Simulation summary

r²SCAN run on CaCN2 (space group R-3m, rhombohedral) finished: volume = 14 Å^3/atom; vs observed: volume = 14.54 Å³/atom (diffraction)
r²SCAN+rVV10 run on Au4LiF5 (space group I4, tetragonal) finished: volume = 13 Å^3/atom
r²SCAN run on V3NaO7 (space group Pnma, orthorhombic) finished: volume = 13 Å^3/atom
r²SCAN run on ScCu3Se3 (space group R-3, rhombohedral) finished: volume = 18 Å^3/atom
vdW-DF-cx run on CuSbSe (space group Pmn21, orthorhombic) finished: volume = 21 Å^3/atom
r²SCAN run on Pt2Fe (space group I4/mmm, tetragonal) finished: volume = 14 Å^3/atom
r²SCAN run on Mn2SmGe2 (space group I4/mmm, tetragonal) finished: volume = 19 Å^3/atom
r²SCAN run on Be2Nb3 (space group P4/mbm, tetragonal) finished: volume = 14 Å^3/atom